Computed values

| Formula | Symmetry | System | Theory | Volume [Å³/atom] | measured |
|---|---|---|---|---|---|
| HfTiMoCu | F-43m | - | r2SCAN meta-GGA | 16.2 | - |
| Sc2IrCu | Fm-3m | - | LAK | 17.4 | - |
| BiSbO4 | I41/a | - | HISS | 13.3 | BiSbO4 (C2/c): volume 12.86 Å³/atom (293 K, diffraction) |
| NbRu4Al3 | Pmmm | - | r2SCAN meta-GGA | 13.9 | - |
| CsLuCdBr6 | P312 | - | MACE-MPA-0 (machine-learned potential) | 42.5 | - |
| Ti6Cd2Cu | Fmmm | +2.25% [010] uniaxial strain | DFT (PBEsol) | 16.7 | - |
| GeBrI | C2/m | - | rVV10 | 33.3 | - |
| SrCa5O6 | C2/m | - | HSE06 hybrid DFT | 14.4 | - |
| V2Pt3Zn | P4/mmm | - | DFT (PBEsol) | 13.9 | - |
| RbK2LaBr6 | R3 | (0001) plane strained biaxially by -0.5% | MACE-MPA-0+D3(BJ) (machine-learned potential) | 40.7 | - |
| K2CdSnS4 | I-4 | under an applied pressure of 2 GPa | r2SCAN+D3(BJ)-ATM | 26.1 | - |
| Al2Ga2NAs3 | Pmm2 | - | HSE06 hybrid DFT | 19.2 | - |
| HfZrW2V4Ge4 | I4mm | - | PET-OMat-S (machine-learned potential) | 15.7 | - |
| CsScS2O8 | P-3m1 | - | r2SCAN meta-GGA | 17.1 | - |
| alpha-HgS | - | (11-20) plane strained biaxially by +1.6% | rVV10 | 25.6 | unstrained HgS (P3221): volume 23.55 Å³/atom (diffraction) |
| TaAsO | P21/c | - | SevenNet-0 (machine-learned potential) | 15.8 | - |
| MgZnS2 | I-42d | under an applied pressure of 2 GPa | r2SCAN meta-GGA | 20.5 | - |
| Rh7Al | Fm-3m | - | PET-OMat-S (machine-learned potential) | 14.0 | - |
| InAlN2 | P3m1 | -0.75% [0001] uniaxial strain | PET-OMat-S (machine-learned potential) | 13.2 | - |
| Sc2RhAu | P4/mmm | - | MACE-MPA-0 (machine-learned potential) | 18.2 | - |
| GaB2P3 | P3m1 | - | WC | 14.3 | - |
| W2InGaO8 | Imm2 | - | HISS | 11.1 | - |
| WCuAl | P3112 | - | SevenNet-l3i5 (machine-learned potential) | 14.4 | - |
| Y2PtNi | P4/mmm | - | HSE06 hybrid DFT | 20.3 | - |
| WMo2STe3Se2 | Cm | - | BEEF-vdW | 24.8 | - |
| Pt2AgAu | P2/m | (001) plane strained biaxially by +2% | EAM (force field) | 15.8 | - |
| MnTe | Cmc21 | (100) plane strained biaxially by +2.4% | DFT (PBEsol) | 29.6 | unstrained MnTe (P63/mmc): volume 26.62 Å³/atom (diffraction) |
| CsLiTe | P4/nmm | - | DFT-LDA | 32.1 | - |
| BeZnTe2 | I-42d | - | HSE06 hybrid DFT | 25.4 | - |
| Ir2PtCuAl2 | C2 | - | HSE06 hybrid DFT | 13.8 | - |
| Ba2MgIn3 | Cm | - | DFT (PBEsol) | 31.6 | - |
| LaCo2Ga2 | I4/mmm | - | HSE06 hybrid DFT | 17.2 | - |